A Mo-for-Nb substitution (Mo_Nb) in RbB2NbO6 (Pmn21) (sublattice concentration 1/4) was studied in HSE (remark: doubtful), where its calculated widest gap near the Fermi level equals 2.327 eV.
Within DD-r²SCANH, CuIrS2 (P21/m) is found to have a calculated widest gap near the Fermi level of 1.624 eV and a calculated gap between filled and empty levels of 1.624 eV.
Li9Cs6SBr14 (Cm) was studied in HISS (remark: doubtful), where its calculated widest gap near the Fermi level equals 3.086 eV.
An Au-for-Sn substitution (Au_Sn) in α-PbO2-type tin(IV) oxide (25% Au substitution) was studied in DSH, where its calculated widest gap near the Fermi level equals 2.711 eV, its calculated gap between filled and empty levels equals 2.711 eV, its net spin moment of the cell equals 1 μB and its largest spin moment on one atom equals 0.394 μB. Measurements on SnO2 (Pbcn) find a band gap of 3.74 eV (film, optical transmission).
Within HSEsol, V2O5 (divanadium pentoxide) (Fdd2) is found to have a calculated widest gap near the Fermi level of 4.304 eV and a calculated gap between filled and empty levels of 4.304 eV. In the lab, V2O5 (Pmmn) shows an optical gap of 2.31 eV (powder, diffuse reflectance).
Within PBE0-1/3, a neutral Te vacancy (V_Te) in LiNaRb2Te2 (P-4m2) (supercell of 24 atoms) (remark: doubtful) is found to have a calculated widest gap near the Fermi level of 2.006 eV.
tungstenite (tungsten(IV) sulfide) (P63/mmc) was studied in BEEF-vdW, where its calculated widest gap near the Fermi level equals 1.362 eV and its calculated gap between filled and empty levels equals 1.362 eV. In the lab, it shows a band gap of 1.35 eV (layer-type).
WRb3O3F3 (R3) was studied in HSE, where its calculated widest gap near the Fermi level equals 6.218 eV and its calculated gap between filled and empty levels equals 6.218 eV.
Within HSE, La2CoPtO6 (P21/c) is found to have a calculated widest gap near the Fermi level of 3.195 eV, a calculated gap between filled and empty levels of 3.195 eV and a largest spin moment on one atom of 2.644 μB. When it is measured, the ordered moment is 2.8 μB (monoclinic double perovskite, for Co, 12 K, neutron powder diffraction).
An In-for-Pb substitution (In_Pb) (site 2 of 2) in ordered PbSe0.5Te0.5 (C2/m) (sublattice concentration 1/18) was studied in HSE (remark: doubtful: the cells may differ in a second way, such as a distortion that only some of them made, so their differences needn't come from the stated change), where its calculated widest gap near the Fermi level equals 0.259 eV. In the lab, undoped PbSe0.5Te0.5 (alloy, Fm-3m) shows a band gap of 0.3 eV (300 K, optical gap).
Within HSE, a neutral O vacancy (V_O) (6-fold site) in murdochite-type MnMg6O8 (supercell of 30 atoms) is found to have a calculated widest gap near the Fermi level of 2.560 eV, a calculated gap between filled and empty levels of 0.714 eV, a net spin moment of the cell of 6 μB and a largest spin moment on one atom of 2.750 μB.
Within r²SCAN+D3(BJ)-ATM, an O-for-P substitution (O_P) in MgBa2P2 (Ibam) (sublattice concentration 1/12) is found to have a calculated widest gap near the Fermi level of 0.963 eV and a calculated gap between filled and empty levels of 0.000 eV.
A Sn-for-Sb substitution (Sn_Sb) (site 1 of 3) in Al5GaAs3Sb3 (Pmm2) (sublattice concentration 1/6) was studied in r²SCAN, where its calculated widest gap near the Fermi level equals 0.719 eV and its calculated gap between filled and empty levels equals 0.000 eV.
Within HSE, Ag2ZnSnS4 (AZTS) (I-42m) is found to have a calculated widest gap near the Fermi level of 1.399 eV and a calculated gap between filled and empty levels of 1.399 eV.
Within GGA-PBEsol, a Cs-for-Rb substitution (Cs_Rb) (7-fold site) in LiRb2AsO4 (P21) (sublattice concentration 1/8) (remark: doubtful: it relaxed to a cell whose proportions differ from the given one's by over 8%) is found to have a calculated widest gap near the Fermi level of 3.817 eV and a calculated gap between filled and empty levels of 3.817 eV.
A Ga-for-In substitution (Ga_In) (site 2 of 5) in AlIn5PSb5 (P1) (sublattice concentration 1/20) was studied in HSE, where its calculated widest gap near the Fermi level equals 0.392 eV and its calculated gap between filled and empty levels equals 0.392 eV.